* Mg2HgSnSe4 [Pmm2]: DFT-r2SCAN cell volume per atom 23 Å^3/atom
* LuY5Bi6 [C2/m]: MGGAC near-Fermi-level density of states (DOS, window half-width ≈ 0.4 eV) 0.109 states/eV per atom
* La5P4Sb [C2/m], (001) in-plane biaxial strain of +1%: PET-OMat-S (machine-learned potential) cell volume per atom 29 Å^3/atom
* Ca2CeIn9 [I4/mmm]: SevenNet-l3i5 (machine-learned potential) heat of formation -0.4 eV per atom
* RuPt6Ni [P4/mmm]: DFT-HSE06 near-Fermi-level density of states (DOS, window half-width ≈ 0.2 eV) 0.480 states/eV per atom, spin polarisation of the electronic states near the Fermi level -12.64 %, maximum site-projected spin moment 2.505 Bohr magnetons
* Hf5Al4 [P63/mcm]: vdW-DF3-opt2 heat of formation -0.3 eV per atom
* Zr3HfSe2Te6 [P2/m]: mBEEF (remark: doubtful: it includes the strain energy of another functional's geometry) heat of formation -1.1 eV per atom
* RbInS2 [R-3m]: DFT-PBEsol bulk modulus B_0 48 GPa
* Mo2STe3 [P3m1], P3m1-ordered, unlike-pair fraction 18%: LAK (remark: doubtful: it includes the strain energy of another functional's geometry) heat of formation -0.3 eV per atom
* Bi2OS2 [P21/c]: DFT-HSE06 heat of formation -0.6 eV per atom
* RuVCoGa [F-43m]: DFT-r2SCAN cell volume per atom 13 Å^3/atom
* Rh [R-3m]: GFN1-xTB (tight binding) cell volume per atom 14 Å^3/atom; vs experimental value: Rh (Fm-3m): volume 13.75 Å³/atom (diffraction)
* CaAuAs [I41md]: PET-OMAD-S (machine-learned potential) Debye temperature Θ_D from the average sound velocity 201.6 K
* CoNi5 [P-62m]: PBEsol+DMFT largest long-lived d-shell local moment in the paramagnetic state 1.263 Bohr magnetons, largest instantaneous d-shell magnetic moment 1.752 Bohr magnetons, QP mass enhancement 2.458
* IrSeBr [Pmmn], 1 GPa: MACE-MPA-0+D3(BJ) (machine-learned potential) (remark: doubtful: it relaxed to a cell whose proportions differ from the given one's by over 8%) cell volume per atom 22 Å^3/atom
* URuSb2 [P4/nmm]: DFT (LDA) near-Fermi-level density of states (DOS, window half-width ≈ 0.2 eV) 1.574 states/eV per atom, spin polarisation of the electronic states near the Fermi level 55.67 %, maximum site-projected spin moment 1.027 Bohr magnetons
* Cr2Te2BrI [Pmm2], FM: DFT (LDA) calculated bandgap energy 0.0 eV
* Ag4Fe2Sn2Se7S [Pm]: OFR2 calculated smallest direct gap 0.412 eV
* Eu2MgZnAl6 [C222], (100) in-plane biaxial strain of -1.5%: HISS cell volume per atom 21 Å^3/atom
* NbMnIrAl [F-43m]: MACE-MPA-0 (machine-learned potential) cell volume per atom 14 Å^3/atom
* Cu4CdHgI8 [Amm2]: GFN1-xTB (tight binding) lowest zone-center optical phonon frequency (negative if imaginary) 34.60 cm⁻¹
* NaLiMgZrSe4 [P2/m], -0.5% uniaxial deformation along [100]: revPBE0 calculated bandgap energy 2.1 eV
* ZrTiSe3Te [Cm], at 4.5 GPa: r²SCAN+rVV10 distance from Se to its farthest first-shell neighbor 2.650 Å, relative volume change -9.920 %
* HgAlBr4 [P-1]: TASK (remark: doubtful) electron band mass 2.84 m₀
* AgCdF3 [Pm-3m]: RS-DDH calculated bandgap energy 4.2 eV
* NbRh2Co [P4/mmm]: SCAN+rVV10 cell volume per atom 13 Å^3/atom
* CaTaNbIr3 [I4/mmm]: PET-OMat-S (machine-learned potential) (remark: without LO-TO splitting) maximum zone-center phonon frequency (no LO-TO splitting) 262 cm⁻¹
* Ba2GeO2S2 [P21/m]: DSH calculated bandgap energy 4.9 eV
* Sc2HfIn [P4/mmm]: DFT-PBEsol lowest zone-center optical phonon frequency (negative if imaginary) 93.62 cm⁻¹
* keatite (silicon(IV) oxide), -4.5% uniaxial deformation along [110]: DFT-PBEsol electron band mass 0.54 m₀; vs experimental value: SiO2 (amorphous): electron mass 0.5 m_e (film, tunnelling effective mass, thermally grown thin oxide, Fowler-Nordheim tunnelling)
* Ti2ZrMoSe8 [C2/m]: PBEsol+DMFT largest long-lived d-shell local moment in the paramagnetic state 1.181 Bohr magnetons, largest instantaneous d-shell magnetic moment 2.101 Bohr magnetons
* SnWS2Se2 [C2/m]: rVV10 near-Fermi-level density of states (DOS, window half-width ≈ 0.2 eV) 0.433 states/eV per atom